First-principles data

1. MgZnO2 [R-3m], -2.4% biaxial strain in the (0001) plane: PBEsol low-frequency dielectric constant 14.3
2. wurtzite MgO [P63mc], -0.8% uniaxial strain along [11-20]: PBEsol low-frequency dielectric constant 6.0 [observed: unstrained MgO (cubic, Fm-3m): static permittivity 10]
3. α-MgCl2 [R-3m]: PBE+D3(BJ) low-frequency dielectric constant 5.4
4. InAlN2 [P3m1], at 15 GPa: PBEsol (remark: doubtful) low-frequency dielectric constant 9.8
5. NaCl-type AgCl, +1.5% shear strain between [001] and [110]: PBEsol low-frequency dielectric constant 12.2 [observed: unstrained AgCl (Fm-3m): static permittivity 12.3 (at 2 MHz)]
6. Li2PdH4 [I4/mmm]: PBE low-frequency dielectric constant 10.0
7. orthorhombic NaTaO3 [Pnma], at 4 GPa: PBEsol low-frequency dielectric constant 96.8 [observed: NaTaO3 (Pnma) at ambient pressure: static permittivity 113.8 (polycrystal, microwave measurement at 3.52 GHz)]
8. Li6O2ClBr [P4/mmm]: PBE low-frequency dielectric constant 15.0
9. double perovskite Ba2MgWO6, +1.6% biaxial strain in the (001) plane, other dimensions held: PBEsol low-frequency dielectric constant 25.4 [observed: unstrained Ba2MgWO6 (complex perovskite, Fm-3m): static permittivity 19 (at microwave frequency)]
10. ZrO2 [P21/c], on the lattice of TiO2: PBEsol low-frequency dielectric constant 16.0 [observed: ZrO2 (phase not stated): static permittivity 25 (gate dielectric)]
11. Na4HgSb2 [R-3m]: r²SCAN (remark: doubtful) low-frequency dielectric constant 9.8
12. Ba2F3Cl [R3m], on the lattice of Sr2F3Cl: PBEsol low-frequency dielectric constant 6.2
13. zinc-blende GeC [F-43m], -1% biaxial strain in the (001) plane: PBEsol low-frequency dielectric constant 10.9
14. SrBe3O4 [P-62c]: PBE low-frequency dielectric constant 9.1
15. KNbS3 [R3m]: PBE low-frequency dielectric constant 27.1
16. sylvite (KCl): PBEsol low-frequency dielectric constant 5.2 [observed: static permittivity 4.84 (NaCl type)]